First-principles data

* BaAg2GeSSe3 (space group P1): PET-OMat-S (machine-learned potential) average volume per atom 27 Å^3/atom
* Nb3V2Cr (space group Cmmm), +2.4% isotropic strain within the (001) plane: r²SCAN (remark: without LO-TO splitting) highest phonon wavenumber at q = 0 (without LO–TO splitting) 261 cm-1
* Na2Li4AcScP4 (space group C2/m): GGA-PBEsol compression modulus 49 GPa
* Ti6HfNb2In3 (space group Cmmm), +2.4% isotropic strain within the (001) plane: GGA-PBEsol electronic DOS in a window of about ±0.4 eV centered on the Fermi energy 1.238 states/eV per atom, strain energy Es 9.563 meV atom⁻¹, average of the two in-plane principal stresses (tension taken as positive) 3.507 GPa
* Ga6PNSb4 (space group C222): SG4 ΔEf 0.0 eV/atom
* Y6P3Te2S (space group C2/m): r2SCAN+rVV10 average volume per atom 24 Å^3/atom
* AlB2-type NbB2 (space group P6/mmm), +1.6% biaxial strain in the (10-10) plane: MS2 average volume per atom 9 Å^3/atom
* InGa2AsSb2 (space group P3m1): HSE06 average volume per atom 29 Å^3/atom
* In2Al2N3Sb (space group Pmm2): GGA-PBEsol lowest optical phonon frequency at Γ (imaginary shown as negative) 39.26 cm-1
* TaRuIrCu (space group Pmmm): GGA-PBEsol ΔEf -0.3 eV/atom
* CaAgCu (space group P4/nmm), on the lattice of CaMgCu: r²SCAN ρ × λ parallel to the c axis 42.58 10⁻¹⁶ Ω m²
* delta-AuSn, -0.5% [0001] uniaxial strain: MS2 average volume per atom 22 Å^3/atom; vs expt.: unstrained AuSn (P63/mmc): volume 22.35 Å³/atom (diffraction)
* MnCoZn4 (space group P4/mmm): SevenNet-l3i5 (machine-learned potential) (remark: doubtful: it relaxed to a cell whose proportions differ from the given one's by over 8%; without LO-TO splitting) highest phonon wavenumber at q = 0 (without LO–TO splitting) 240 cm-1
* B3N2P (space group R32): TPSS effective mass of electrons 1.13 mₑ
* SnPtS2Se2 (space group P-6m2): SCAN+rVV10 electronic DOS in a window of about ±0.2 eV centered on the Fermi energy 0.401 states/eV per atom
* Rb2InBiI6 (space group R3), at p = 2 GPa: DSH calculated lowest direct band-gap energy E_dir 1.350 eV
* Ga2AlNAs2 (space group Cm): PET-OMat-S (machine-learned potential) lowest optical phonon frequency at Γ (imaginary shown as negative) 83.50 cm-1
* Ir4Mg3In5 (space group P-43m): GGA-PBEsol (remark: without LO-TO splitting) highest phonon wavenumber at q = 0 (without LO–TO splitting) 252 cm-1
* Cs2MgI4 (space group I4/mmm): ωB97X calculated lowest direct band-gap energy E_dir 8.275 eV
* Ta2Mo2CN (space group P-3m1): GGA-PBEsol electronic DOS in a window of about ±0.2 eV centered on the Fermi energy 0.552 states/eV per atom, polycrystalline shear modulus in the Voigt-Reuss-Hill approximation 126.3 GPa, E_Hill 328.9 GPa, elastic constant C11 445.6 GPa, elastic constant C12 165.1 GPa, elastic constant C13 204.1 GPa
* ordered GeS0.6Se0.4 (space group Immm): GGA-PBEsol average volume per atom 20 Å^3/atom
* Na4RaP2 (space group R-3m), -1% [1-100] uniaxial strain: r2SCAN+D3(BJ)+SOC strain energy Es 0.518 meV atom⁻¹, uniaxial stress (+ tensile, − compressive) -0.659 GPa
* SbAsSe3 (space group C2/m): rVV10 (remark: doubtful: the gap is so narrow that the bands may be inverted) effective mass of electrons 0.11 mₑ
* KLi2LaP2 (space group P-3m1): SCAN0 calculated band gap 2.5 eV